Calculated properties

r2SCAN+rVV10 run on Ni2LaSi2 (I4/mmm, no. 139) finished: mean atomic volume = 16.1 Å^3/atom
DFT-r2SCAN run on Fe2SiP (P21) finished: net magnetization = 0.25 Bohr magnetons per atom
DFT-r2SCAN run on Ti4Ta2Ga2C5 (P-3m1) finished: net magnetization = 0.00 Bohr magnetons per atom
DFT-r2SCAN run on tetragonal strontium titanium trioxide (I4/mcm, no. 140) finished: net magnetization = 0.00 Bohr magnetons per atom
r2SCAN+U, at the ground state's structure run on Sr2PO3N (C2/m, no. 12) finished: estimated E_CBM − E_5d for Eu²⁺ = 1.22 eV
DD-RSH-CAM, with the vacuum from r2SCAN run on (110) zinc blende beryllium monosulfide surface (F-43m, no. 216) finished: electron affinity (EA) from the DD-RSH-CAM hybrid functional = 2.75 eV, ionisation energy of the most stable surface (DD-RSH-CAM) = 7.43 eV
r2SCAN+rVV10 run on LiCrS2 (P-3m1) finished: max. atomic moment = 2.67 Bohr magnetons, magnetization = 0.00 T, ferromagnetic stabilization energy relative to the lowest competing magnetic order = -14 meV per magnetic atom; vs experimental value: ordered moment = 2.26 μB (for Cr, powder neutron diffraction)
DFT-r2SCAN run on Eu2BiO2 (I4/mmm) (remark: the magnetic order is undecided) finished: max. atomic moment = 6.15 Bohr magnetons, magnetization = 1.29 T, Fermi-level spin polarization magnitude = 89 %, ferromagnetic stabilization energy relative to the lowest competing magnetic order = 0.0 meV per magnetic atom
DFT-r2SCAN run on AgLa3O5 (Pm) finished: net magnetization = 0.00 Bohr magnetons per atom
r2SCAN+rVV10 run on Hf2N2Te (P-3m1), (0001) surface finished: E_vac − EF = 5.04 eV
DFT-HSE06 run on Al3GaO6 (R3, no. 146) finished: calculated electronic band gap = 6.84 eV; vs experimental value: Al3GaO6 (alloy, R-3c): band gap = 7.88 eV (film, XPS energy-loss onset)
DFT-r2SCAN run on Rh6SiAsP (Imm2, no. 44) finished: calculated electronic band gap = 0.00 eV
r2SCAN+rVV10 run on (201) Pb2TlCl4F3 surface (C2/m, no. 12) (remark: perhaps lowered by a distortion) finished: surface formation energy = 0.15 J/m2
VASP (PBEsol with hybrid band edges) run on crystal of WS2 with tantalum doping of 10^20.7 per cm³, thermally annealed at 600 °C following 1100 °C growth at anion share 1 under hydrogen at 10^−4 bar (remark: hydrogen from H2 or its compound with the anion, whichever gives it the lower chemical potential) finished: log₁₀(p/cm⁻³) = 20.70, acceptor energy level = 0.203 eV, supersaturation expressed as a chemical potential difference = 0.355 eV
r2SCAN+rVV10 run on (0001) AcSBr surface (R-3m, no. 166) finished: surface formation energy = 0.19 J/m2
Our DFT code (r2SCAN) run on WSe2 (dopant: Nb, doping density: 10^19.8/cm³, growth: 600 °C at anion share 0.1) (remark: an upper limit) finished: log10 of the compensating charge concentration in cm⁻³ = 12
DFT-r2SCAN run on NiCuBe2 (Fm-3m) finished: ΔEf = -0.26 eV per atom
r2SCAN+rVV10 run on monoclinic palladium diselenide finished: mean atomic volume = 20.4 Å^3/atom; vs experimental value: PdSe2 (Pbca): volume = 21.20 Å³/atom (diffraction)
DFT-r2SCAN run on TiSrLi2S4 (I-42m, no. 121) finished: ρ = 2.67 g/cm^3, energy relative to competing phases = 38 meV atom⁻¹, atomization energy per atom = 4.42 eV per atom
r2SCAN+rVV10 run on scandium oxide fluoride (ScOF) (Pca21, no. 29) finished: ρ = 3.99 g/cm^3, energy relative to competing phases = 14 meV atom⁻¹, atomization energy per atom = 6.77 eV per atom
DFT-r2SCAN run on aluminium oxide hydroxide (AlO(OH)) (Pmn21, no. 31) finished: ρ = 3.53 g/cm^3, energy relative to competing phases = 26 meV atom⁻¹, atomization energy per atom = 5.37 eV per atom; vs experimental value: density = 3.533 g/cm³ (δ)
DFT-r2SCAN run on PbRh3Ge2 (P21/c, no. 14) finished: mean atomic volume = 16.7 Å^3/atom
DFT-r2SCAN run on calcium nitride chloride (Ca2NCl) (R-3m, no. 166) finished: mean atomic volume = 18.9 Å^3/atom
DFT-r2SCAN run on high-pressure hexagonal dilithium carbonate finished: mean atomic volume = 8.0 Å^3/atom; vs experimental value: Li2CO3 (C2/c): volume = 9.74 Å³/atom (diffraction)